AgZn5 (Cmmm), +1.2% biaxial strain in the (001) plane by r2SCAN (remark: doubtful) => energy relative to the unstrained cell 1.420 meV/atom
La2CoGa8 (P4/mmm), +2% uniaxial strain along [100] by r2SCAN => volume 20 Å³ per atom
Re4Fe2PtPd3 (P4mm), on the lattice of Re4Fe2PtNi3 by vdW-DF-cx => net moment 0.3 μB per atom
Fe7Pt (Pmmm), on the lattice of Fe7Ni by LDA => density of states within about 0.2 eV of the Fermi level 1.149 states/eV per atom, spin polarisation near the Fermi level 1.75 %, largest spin moment on one atom 2.503 μB
HfTiFe3Sb2 (R3m) by revTPSS => onset of strong absorption (10 per μm) 1.074 eV, reflectance at 589 nm 52.26 %, refractive index at 589 nm 4.791, extinction coefficient at 589 nm 2.571, refractive index at 193 nm 1.978, extinction coefficient at 193 nm 2.361
Pb2Sn2HgS5 (Cm) by SCAN+rVV10 (remark: doubtful: it includes the strain energy of another functional's geometry) => energy of formation -0.5 eV per atom
PbCdS2 (P3m1), at 2 GPa by r2SCAN => lattice constant a 4.125 Å, lattice constant c 7.781 Å, density 5.557 g/cm³, mean distance to the nearest neighbour 2.585 Å, shortest distance from S to its first shell of neighbours 2.509 Å, longest distance from S to its first shell of neighbours 2.745 Å
Ti2InN MAX phase, +1.6% biaxial strain in the (10-10) plane by r2SCAN => density of states within about 0.2 eV of the Fermi level 0.533 states/eV per atom, energy relative to the unstrained cell 6.622 meV/atom, mean in-plane stress, positive in tension 4.768 GPa
Ca6IrO (P-31m) by r2SCAN => volume 32 Å³ per atom
Al2TeSe (P63mc) by HSE06+D3 => lowest optical phonon at the zone centre (negative if imaginary) 13.54 cm⁻¹
RhPd8 (I4/mmm), +1.5% biaxial strain in the (001) plane by r2SCAN => theoretical band gap 0.0 eV
NaBrF (I4/mmm), on the lattice of NaClF by PBEsol => mean electron mass 0.62 electron masses
NbRhNi2 (P4/mmm) by r2SCAN => density 10.07 g/cm³, mean distance to the nearest neighbour 2.612 Å, lattice constant a 3.694 Å, lattice constant c 3.783 Å, mean distance from the Nb site to its 12 nearest neighbours 2.633 Å
Sc5FeTe4 (I4/m), at 0.5 GPa by PBEsol+SOC => density of states within about 0.2 eV of the Fermi level 0.731 states/eV per atom, largest spin moment on one atom 0.101 μB, largest orbital moment on one atom, in size 0.002 μB
Sc6WO12 (R-3), at 3 GPa by LAK => hole mass (harmonic mean over directions) 1.199 m_e
Mn2Mo2Cr3Ru (Pmmm) by PBEsol (remark: doubtful) => volume 13 Å³ per atom
HfSe3 (Cmcm), -0.5% biaxial strain in the (010) plane by HSE06+D3 => longest distance from Hf to its first shell of neighbours 2.842 Å, strain normal to the (010) plane 0.128 %
CsB3S5 (P1) by HSE06+BSE => binding energy of the lowest direct exciton 1.037 eV, energy of the lowest bright exciton 2.834 eV
LuCuO3 (Pbcm), +1.5% shear strain between [010] and [001] by r2SCAN => hole mass (harmonic mean over directions) 1.143 m_e, median energy of the optical transitions 2.826 eV, energy relative to the unstrained cell 0.538 meV/atom, shear stress 0.979 GPa
MgZnSSe (P63mc) by SCAN => theoretical smallest direct gap 2.527 eV
C6H2B2Cl2O4 (P-1) by RS-DDH => theoretical smallest direct gap 6.136 eV
CrGa (Pm-3m), -1.6% uniaxial strain along [111] by PBEsol => volume 14 Å³ per atom [observed: unstrained CrGa (R-3m): volume = 13.78 Å³/atom (diffraction)]
Pb3SnTe4 (C2/m), +0.5% biaxial strain in the (001) plane by r2SCAN => energy relative to the unstrained cell 0.441 meV/atom, mean in-plane stress, positive in tension 0.422 GPa
HfZr7 (Immm), +2.4% biaxial strain in the (100) plane, other dimensions held by r2SCAN => density of states within about 0.2 eV of the Fermi level 0.996 states/eV per atom, energy relative to the unstrained cell 18.75 meV/atom, mean in-plane stress, positive in tension 5.252 GPa